Compound; Symmetry; System; Functional; Remark; Result; experimental value
ScFeO3; R32; -; PBEsol; -; largest spin moment on one atom 3.453 μB; ScFeO3 (R3c): ordered moment 3.71 μB (for Fe, 5 K, neutron powder diffraction)
GaAl2In2Sb5; Cm; -; PET-OMAD-S (machine-learned potential); -; "longitudinal speed of sound in a polycrystal 3.850 km/s; transverse speed of sound in a polycrystal 2.125 km/s; elastic Debye temperature 224.4 K"; -
CrReO6; -; two-dimensional structure; PBE; -; "lattice constant a 3.724 Å; lattice constant b 3.695 Å; mean distance to the nearest neighbour 1.767 Å; height between the outermost atoms 6.070 Å; mean distance from Cr to its nearest neighbour 1.559 Å"; -
tetragonal LaOCl(1 0 0) surface; -; 10.3-Å-thick slab; WC; -; electron affinity 1.48 eV; -
Cr2MoWN4; Fmm2; -; PET-OMat-S (machine-learned potential); -; formation energy -0.43 eV per atom; -
AlMoTi2; Fm-3m; -; PBE; -; computed band gap 0.00 eV; -
Al2InP3(1 0 0) surface; Imm2; 8.0-Å-thick slab; PBE; -; computed smallest direct gap 1.728 eV; -
AlBi2TiO6(11-20) surface; R-3; 5.5-Å-thick slab; r2SCAN; -; electron affinity 3.53 eV; -
TlSbSn2O6(0 1 0) surface; Amm2; 5.8-Å-thick slab; PBEsol; -; surface energy 0.51 J/m²; -
FeCo(11-20) surface; P-6m2; 7.3-Å-thick slab; PBEsol; -; "mean distance to the nearest neighbour 2.320 Å; distance between the film's outermost nuclei 6.779 Å; shortest distance between two atoms 2.285 Å"; -
corundum V2O3; R-3c; -; LDA; doubtful; "density of states within about 0.2 eV of the Fermi level 0.354 states/eV per atom; spin polarisation near the Fermi level 10.65 %"; -
Ga3InAl2Sb6; P31m; Si replacing Ga, 1/9 substitution; PBEsol; doubtful; substitution energy 1.03 eV; -
HgCd2STe2(0 1 0) surface; Imm2; 6.7-Å-thick slab; PBE0@PBE; -; computed band gap 2.40 eV; -
As2Sb2SeTe5; Pm; two-dimensional structure, 1-layer slab; PBE+D3; doubtful; ionization potential 4.69 eV; -
PdFe; R-3m; -; PBEsol; -; "density of states within about 0.2 eV of the Fermi level 0.851 states/eV per atom; mean Fermi velocity 3.890 10⁵ m/s; spin polarisation near the Fermi level -67.33 %; largest spin moment on one atom 2.928 μB"; PdFe (CuAuI type, P4/mmm): ordered moment 2.85 μB (for Fe)
VNb4Ta3C2N6; Cm; -; MACE-MPA-0 (machine-learned potential); -; volume 10.9 Å³ per atom; -